Computed values

Gd6RuBi2 (P-62m) | DFT-r2SCAN | formation energy per atom -0.66 eV atom⁻¹
NiHf2N2 (P-3m1) | DFT-r2SCAN | formation energy per atom -1.04 eV atom⁻¹
Mn-Fe compound MnFe (Pm-3m, #221) | DFT-r2SCAN | formation energy per atom 0.13 eV atom⁻¹
titanium manganese gallium carbide TiMn2GaC2 (P63/mmc, #194) | DFT-r2SCAN | formation energy per atom -0.44 eV atom⁻¹
Mn3Pd7 (C2/m) | DFT-r2SCAN | formation energy per atom -0.41 eV atom⁻¹
silver zinc gallium telluride AgZnGaTe3 (P-4, #81) | r2SCAN+rVV10 | formation energy per atom -0.36 eV atom⁻¹
ScAlCO (P63mc, #186) | DFT-HSE06 | formation energy per atom -1.85 eV atom⁻¹
yttrium gallium nitride Y2GaN3 (C2/c, #15) | DFT-r2SCAN | formation energy per atom -1.35 eV atom⁻¹
Cs-Hg-In compound CsHgIn6 (P4/mmm, #123) | DFT-r2SCAN | formation energy per atom -0.18 eV atom⁻¹
Mg2Pt3O8 (P63mc) | DFT-r2SCAN | formation energy per atom -1.34 eV atom⁻¹
strontium niobium oxide Sr6Nb2O11 (P1, #1) | r2SCANh | formation energy per atom -3.15 eV atom⁻¹
strontium neodymium aluminum oxide SrNdAlO4 (I4mm, #107) | DFT-r2SCAN | formation energy per atom -3.42 eV atom⁻¹
gurimite (Ba3V2O8) | DFT-HSE06 | formation energy per atom -2.98 eV atom⁻¹
zirconium molybdenum nitride ZrMoN2 (P63/mmc, #194) | DFT-r2SCAN | formation energy per atom -1.02 eV atom⁻¹
D022 NbNi3 | DFT-r2SCAN | formation energy per atom -0.27 eV atom⁻¹; vs experimental value: NbNi3 (Pmmn): formation enthalpy = -127.2 kJ/mol, or -0.3296 eV/atom (powder, calorimetry)
Co2HfAl (Fm-3m) | DFT-r2SCAN | formation energy per atom -0.55 eV atom⁻¹